Calculated properties

Calculations on a nanosheet of cadmium lead oxide (CdPb$_{5}$O$_{6}$) (using the CdSn$_{5}$O$_{6}$ cell parameters) with DFT (r2SCAN) yield a calculated bandgap energy of 2.30 eV. With hybrid DFT (HSE06), we obtain for Ag7Al (Fmmm) (+4.5% shear strain between [010] and [100]) a calculated bandgap energy of 0.00 eV. With DFT (r2SCAN), we obtain for intermetallic HfWMn$_{4}$ (F-43m) (under uniaxial strain of +1.5% in the [111] direction) an E(ε) − E(0) of 2.483 meV per atom and a uniaxial normal stress (compression negative) of 4.082 GPa. Calculations on intermetallic Zr$_{2}$MnCu (I4/mmm) with DFT (r2SCAN) yield an average volume per atom of 16.6 Å³/atom. Calculations on La$_{2}$Ru$_{4}$GeSb$_{3}$ (P-4m2) with DFT (r2SCAN) (remark: doubtful) yield a near-Fermi-level density of states (DOS, window half-width ≈ 0.2 eV) of 0.706 states/eV per atom. Calculations on InGa$_{5}$Te$_{3}$Se$_{3}$ (Cm) (-0.5% (001) biaxial strain) with vdW-DF-cx yield a m$_{e}$* of 0.26 m_0. With HSE06+BSE, we obtain for Cs2SiS3 (C2/m) a binding energy of the first direct exciton of 1.295 eV and a n at 589 nm including e–h interaction of 2.015. When PbHfS3 (Pnma) is measured, the volume is 23.40 Å³/atom (diffraction). With DFT (PBEsol), we obtain for lead hafnium sulfide (PbHfS$_{3}$) (R-3c) an average volume per atom of 22.7 Å³/atom. With DFT (r2SCAN), we obtain for Cu4P3Se4 (P-1) an average volume per atom of 20.0 Å³/atom. Calculations on C2HgN2Se2 (C2/m) (on the lattice of C2HgN2S2) with r²SCAN+D4 yield a hole effective mass (harmonic mean over directions) of 0.819 m_0. With DFT (r2SCAN), we obtain for Y2CoMnCSi2 (Cm) (-3% uniaxial strain along [001], other dimensions held) a calculated bandgap energy of 0.00 eV. With PET-OMat-S (machine-learned potential), we obtain for zirconium iron gallium carbide (Zr$_{2}$FeGaC) (P4/mmm) (remark: not the ground state) an elastic stiffness c44 of 56.80 GPa, a VRH Poisson's ratio of 0.336, a longitudinal wave velocity of the polycrystalline aggregate of 5.508 km s⁻¹, a polycrystalline transverse sound velocity of 2.738 km s⁻¹ and an elastic Debye temperature θ$_{D}$ of 365.4 K.